First-principles data

When AgGaAl2 (space group R-3m) is calculated with DFT (r2SCAN), the volume is 16.6 Å³/atom. We ran DFT (r2SCAN) on Co3Ni3C (space group P-31m) and found that its volume is 10.1 Å³/atom. We ran r²SCAN+rVV10 on TeS2 (space group Ama2) and found that its volume is 29.6 Å³/atom. When TaVGe2 (space group Immm) is calculated with DFT (r2SCAN), the volume is 15.3 Å³/atom. When TiO2 (P42/mnm) is measured, the volume is 10.39 Å³/atom (300 K, diffraction). We ran DFT (r2SCAN) on TiO2 (space group Pn-3m) and found that its volume is 12.4 Å³/atom. When Mg3VO4 (space group P2/c) is calculated with hybrid DFT (HSE06), the volume is 9.4 Å³/atom. When Ta2RhZn (space group P4/nmm) is calculated with DFT (r2SCAN), the volume is 15.8 Å³/atom. When Lu4Co3RuO14 (space group R-3m) is calculated with r²SCAN+U, the volume is 10.7 Å³/atom. We ran DFT (r2SCAN) on U3N5 (space group R-3m) and found that its volume is 13.1 Å³/atom. When Fe3IrCd (space group P2/m) is calculated with DFT (r2SCAN), the volume is 14.0 Å³/atom. When Cr5S8 (space group C2/m) is calculated with r²SCAN+rVV10, the volume is 17.1 Å³/atom. When BaCo2GeO6 (space group P6_3/m) (no spin) is calculated with r²SCAN+U, the volume is 13.0 Å³/atom. In the lab, Mg2SiO4 (Pnma) shows a volume of 10.36 Å³/atom (295 K, diffraction). We ran DFT (r2SCAN) on Mg2SiO4 (space group I-4) and found that its volume is 12.4 Å³/atom. When Au2ZrTiO5 (space group Cm) is calculated with r²SCAN+U, the volume is 14.1 Å³/atom. When MgSe (space group P-43m) is calculated with DFT (r2SCAN), the volume is 28.9 Å³/atom. When TlCuFe2Se2S2 (space group P2) is calculated with DFT (r2SCAN), the volume is 25.0 Å³/atom.